compound & symmetry & case & theory & remark & result & experiment \\
\hline
GdPtIn & P-62m & - & DFT-r2SCAN & - & modulus of rigidity 40 GPa; Young modulus 107 GPa & - \\
Ba2InPaO6 & Fm-3m & - & DFT-r2SCAN & - & net magnetization 0.00 μ_B/atom & - \\
MnTe & P-3m1 & - & DFT-r2SCAN & - & V/N 31.6 A^3/atom & MnTe (P63/mmc): volume = 25.70 Å³/atom (300 K, diffraction) \\
KAu4Ga4 & I422 & - & DFT-r2SCAN & - & volumetric mass density 9.58 g/cc; decomposition energy ΔEd (compound minus competing phases) -25 meV atom⁻¹; cohesive energy 3.22 eV/atom; D(EF) 0.16 per eV per atom & - \\
Li2Fe4O7 & P21 & - & DFT-HSE06 & - & V/N 12.5 A^3/atom & - \\
GdAuGe & P63mc & - & DFT-r2SCAN & the magnetic order is undecided & maximum magnetic moment on an individual atom 7.07 Bohr magnetons; volume magnetization μ0M 0.00 T; absolute value of the spin polarization at EF 0.0 %; E(lowest non-FM order) − E(FM) -3 meV per magnetic atom & - \\
A15 Nb3Pb & Pm-3n & - & DFT-r2SCAN & - & volumetric mass density 10.52 g/cc; cohesive energy 5.50 eV/atom; D(EF) 1.49 per eV per atom & - \\
half-Heusler LiMgBi & F-43m & - & r2SCAN with spin-orbit coupling & - & r²SCAN valence-band split-off gap Δso 2.081 eV; r²SCAN spin-splitting energy ΔE at the VBM 0.000 meV; conduction-band-edge spin splitting calculated with r²SCAN 0.000 meV; αR (CBM, r2SCAN) 0.00 eV Å; valley splitting energy at the top of the valence band with the r2SCAN meta-GGA 0.000 meV & - \\
Sb2O2S & Cc & - & DFT-HSE06 & - & calculated E_gap 3.18 eV & - \\
NaReO4 & I-4 & - & DFT-HSE06 & - & calculated E_gap 6.04 eV & - \\
CeFe3Si2 & P6/mmm & - & DFT-r2SCAN & - & volumetric mass density 6.86 g/cc; decomposition energy ΔEd (compound minus competing phases) 58 meV atom⁻¹; cohesive energy 4.90 eV/atom; D(EF) 0.75 per eV per atom & - \\
RbCuZnF6 & Imma & - & DFT-r2SCAN & - & net magnetization 0.00 μ_B/atom & - \\
TaNbN3 & Pnma & - & DFT-r2SCAN & - & V/N 10.0 A^3/atom & - \\
Hf2Nb3C3Te4 & P3m1 & - & DFT-PBE & - & E_form -0.64 eV/atom & - \\
NaCuMn2O6 & P63/mcm & - & r2SCAN+rVV10 & - & modulus of rigidity 36 GPa; Young modulus 93 GPa & - \\
ZrNbN3 & R-3 & - & DFT-r2SCAN & - & volumetric mass density 6.13 g/cc; decomposition energy ΔEd (compound minus competing phases) 54 meV atom⁻¹; cohesive energy 6.66 eV/atom & - \\
InGaTe2 & Cmc21 & - & DFT-r2SCAN & - & E_form -0.45 eV/atom & - \\
cinnabar-type HgSe & P3121 & - & r2SCAN+D4 & - & net magnetization 0.00 μ_B/atom & - \\
TaIr3 & P63/mmc & no spin & DFT-PBE & - & V/N 15.1 A^3/atom & TaIr3 (Pm-3m): volume = 14.67 Å³/atom (diffraction) \\
matlockite-type BaIF & P4/nmm & - & rev-vdW-DF2 & - & volumetric mass density 5.50 g/cc; decomposition energy ΔEd (compound minus competing phases) -65 meV atom⁻¹ & BaIF (P4/nmm): density = 5.45 g/cm³ (Eu-doped) \\
Hf2(CN2)N2 & P-3m1 & - & DFT-PBE & - & E_form -1.07 eV/atom & - \\
ThOs2Sn & Fm-3m & - & DFT-r2SCAN & - & E_form 0.12 eV/atom & - \\
TlI & Fm-3m & - & r2SCAN+rVV10 & - & modulus of rigidity 7 GPa; Young modulus 18 GPa & - \\
SrHg3F8 & Pm-3m & - & PBE0 & - & E_form -2.15 eV/atom & - \\
Ni4CoO4(PO4) & I-4m2 & species: O2, start: crystal & DFT-r2SCAN & the crystal is unstable & reaction energy for O2 evolution 1.95 eV per molecule & - \\
Sc3Co2CuC3 & Cccm & - & DFT-r2SCAN & - & volumetric mass density 4.94 g/cc; cohesive energy 5.71 eV/atom; D(EF) 0.29 per eV per atom & - \\
Cs2NiSnBr6 & Fm-3m & - & r2SCAN+rVV10 & - & calculated E_gap 1.01 eV & - \\
Cs2AgTcCl6 & Fm-3m & - & r2SCAN+rVV10 & - & E_form -1.53 eV/atom & - \\
Mn11SiO24 & P2 & - & r2SCAN+U & - & maximum magnetic moment on an individual atom 2.56 Bohr magnetons; volume magnetization μ0M 0.00 T; E(lowest non-FM order) − E(FM) -13 meV per magnetic atom & - \\
Gd6PdGa2 & Immm & - & DFT-r2SCAN & - & maximum magnetic moment on an individual atom 7.37 Bohr magnetons; volume magnetization μ0M 0.00 T; absolute value of the spin polarization at EF 0.0 %; E(lowest non-FM order) − E(FM) -24 meV per magnetic atom & - \\
jacobsite (MnFe2O4) & - & - & r2SCAN+U+rVV10 & - & E_form -1.83 eV/atom & formation enthalpy = -1229 kJ/mol (298 K) \\
Mn3NiZnGa & P3m1 & - & DFT-r2SCAN & - & E_form -0.20 eV/atom & - \\